DFT results

Calculations on a (001) slab of orthorhombic Ho$_{2}$SrS$_{4}$ in Pnma (terminated by S over S and Sr, from the bulk band edges) with r2SCAN (remark: 4f levels left out) yield an ionization potential (IP) of 6.03 eV.
Calculations on a (001) slab of monoclinic VInO$_{4}$ in C2/m (terminated by 2 O over In, from the bulk band edges) with r2SCAN yield an ionization potential (IP) of 7.70 eV.
Calculations on a (001) slab of Zn$_{2}$SiO$_{4}$-II (terminated by 2 O over a half-occupied layer of Zn and Si, from the bulk band edges) with HSE06 yield an ionization potential (IP) of 8.53 eV.
With HSE06, we obtain for a (100) slab of tetragonal CdTl$_{2}$GeTe$_{4}$ in I-42m (terminated by 2 Te over Tl$_{2}$CdGe, from the bulk band edges) an ionization potential (IP) of 5.36 eV.
Calculations on the (01-12) surface of HgCdO2 in R-3m (ending in O over HgCd, from the bulk band edges) with r2SCAN yield an ionization potential (IP) of 5.63 eV.
Calculations on a (100) slab of cubic AlIn$_{7}$As$_{8}$ in F-43m (terminated by a half-occupied layer of In over 4 As, from the bulk band edges) with r2SCAN+rVV10 yield an ionization potential (IP) of 4.79 eV.
Calculations on the (11-1) surface of Zn2Ge2AsP3 in C2 (ending in ZnGeAsP over ZnGeP2, from the bulk band edges) with HSE06 yield an ionization potential (IP) of 5.60 eV.
Calculations on a (10-1) slab of monoclinic V$_{3}$CrO$_{9}$ in C2/c (terminated by O over O, from the bulk band edges) with r2SCAN+U yield an ionization potential (IP) of 8.87 eV.
Calculations on a (100) slab of monoclinic Nb$_{3}$Se$_{5}$Cl$_{7}$ in P2$_{1}$/m (terminated by 2 Cl over Se, Nb and Se$_{2}$Cl, from the bulk band edges) with HSE06 yield an ionization potential (IP) of 6.43 eV.
With r2SCAN, we obtain for a (100) slab of orthorhombic K$_{2}$PO$_{3}$F in Pnma (terminated by K over F, from the bulk band edges) an ionization potential (IP) of 4.80 eV.
Calculations on a (001) slab of monoclinic TiSe$_{3}$ in P2$_{1}$/m (terminated by 2 Se over Ti, from the bulk band edges) with HSE06 yield an ionization potential (IP) of 5.20 eV.
With r2SCAN, we obtain for a (001) slab of shimazakiite-4O (Ca$_{2}$B$_{2}$O$_{5}$) (terminated by O over Ca, from the bulk band edges) an ionization potential (IP) of 6.29 eV.
With HSE06, we obtain for the (110) surface of zinc-blende GaP in F-43m (ending in GaP over GaP, from the bulk band edges) an ionization potential (IP) of 5.74 eV. When the (110) surface of GaP (F-43m) is measured, the ionisation energy is 6.01 eV ((110) face).
Calculations on a (100) slab of cubic RuInBa$_{2}$O$_{6}$ in Fm-3m (terminated by InRuO$_{4}$ over O, from the bulk band edges) with r2SCAN yield an ionization potential (IP) of 5.48 eV.
With HSE06, we obtain for a (110) slab of monoclinic NiCuO$_{2}$ in C2/m (terminated by O over CuNi, from the bulk band edges) an ionization potential (IP) of 7.62 eV.
Calculations on a (01-12) slab of 3R-GaCuO$_{2}$ (terminated by O over CuGa, from the bulk band edges) with r2SCAN yield an ionization potential (IP) of 5.08 eV.